First-principles data

Q: What does r2SCAN+U+rVV10 give for the vanadium molybdenum oxide VMoO5 (P4/n, tetragonal)?
A: The theoretical direct band gap is 1.81 eV.
When it is measured, the optical gap is 0.9 eV (direct allowed plot, lower of two edges, photoacoustic spectroscopy).

Task: estimate the hybrid DFT (HSE06) result for Sr2CuCrO3S (P4/nmm, tetragonal).
Answer: theoretical direct band gap 2.91 eV

Task: estimate the hybrid DFT (HSE06) result for rutile-type SiO2.
Answer: theoretical direct band gap 7.66 eV
Experimentally, SiO2 (P42/mnm) has an optical gap of 8.75 eV (single crystal, 290 K, optical absorption threshold).

Task: estimate the r2SCAN+U result for Mn3V2Si3O12 garnet.
Answer: theoretical direct band gap 1.35 eV

Task: estimate the hybrid DFT (HSE06) result for RbSbS3 (P21).
Answer: theoretical direct band gap 2.53 eV and theoretical Eg (with SOC) 2.44 eV

Task: estimate the hybrid DFT (HSE06) result for the lead mercury oxide PbHg2O4 (C2/m, monoclinic).
Answer: theoretical direct band gap 1.46 eV

Task: estimate the hybrid DFT (HSE06) result for the lithium cadmium iron fluoride LiCdFeF6 (P-31c, trigonal).
Answer: theoretical direct band gap 5.25 eV, volumetric mass density 4.35 g cm⁻³ and formation energy with respect to competing phases -13 meV atom⁻¹

Q: What does hybrid DFT (HSE06) give for NaSrPO4 (P6_1, hexagonal)?
A: The theoretical direct band gap is 6.36 eV.

Q: What does hybrid DFT (HSE06) give for wurtzite-derived CdGeN2?
A: The theoretical direct band gap is 2.31 eV and the theoretical Eg (with SOC) is 2.31 eV.

Q: What does r2SCAN+U give for stoiberite (Cu5V2O10)?
A: The theoretical direct band gap is 0.84 eV.

Task: estimate the hybrid DFT (HSE06) result for LiTcO4·3H2O (P6_3mc, hexagonal).
Answer: theoretical direct band gap 5.08 eV and theoretical Eg (with SOC) 5.04 eV

Task: estimate the hybrid DFT (HSE06) result for AlTeI (P2_1/c, monoclinic).
Answer: theoretical direct band gap 3.39 eV

Task: estimate the hybrid DFT (HSE06) result for CuBC4N4 (P-43m, cubic).
Answer: theoretical direct band gap 4.98 eV

Q: What does hybrid DFT (HSE06) give for Cu2HgBr4 (I-42m)?
A: The theoretical direct band gap is 1.51 eV.

Task: estimate the hybrid DFT (HSE06) result for the sodium titanium oxide Na2Ti3O7 (P2_1/m, monoclinic).
Answer: theoretical direct band gap 4.84 eV
When Na2Ti3O7 (P21/m) is measured, the optical gap is 3.7 eV (pristine, undoped, UV-vis diffuse reflectance).

Task: estimate the hybrid DFT (HSE06) result for the rubidium sodium tantalum selenide Rb2NaTaSe4 (Fddd, orthorhombic).
Answer: theoretical direct band gap 2.85 eV and theoretical Eg (with SOC) 2.81 eV

Task: estimate the hybrid DFT (HSE06) result for PtSi3P2 (P1, triclinic).
Answer: theoretical direct band gap 1.74 eV, volumetric mass density 5.57 g cm⁻³ and formation energy with respect to competing phases -69 meV atom⁻¹

Task: estimate the hybrid DFT (HSE06) result for UO2(OH)2 (Pbca).
Answer: theoretical direct band gap 4.74 eV

Q: What does DFT (r2SCAN) give for the aluminum nitride AlN?
A: The theoretical direct band gap is 4.88 eV.
In the lab, it shows a band gap of 6.2 eV (2H, 300 K).

Task: estimate the hybrid DFT (HSE06) result for the lithium calcium iodide Li2CaI4 (P4_122, tetragonal).
Answer: theoretical direct band gap 5.09 eV and theoretical Eg (with SOC) 4.73 eV

Q: What does hybrid DFT (HSE06) give for Na2W2O7 (Cmc21)?
A: The theoretical direct band gap is 3.79 eV.

Q: What does hybrid DFT (HSE06) give for Al9Si2O16(BO3) (Cm)?
A: The theoretical direct band gap is 6.91 eV.

Task: estimate the hybrid DFT (HSE06) result for CuBSeS (Cc, monoclinic).
Answer: theoretical direct band gap 2.37 eV and theoretical Eg (with SOC) 2.36 eV

Task: estimate the hybrid DFT (HSE06) result for spinel ZnFe2O4 (Fd-3m).
Answer: theoretical direct band gap 3.28 eV
Experimentally, it has a smallest direct gap of 2.3 eV (spinel, optical).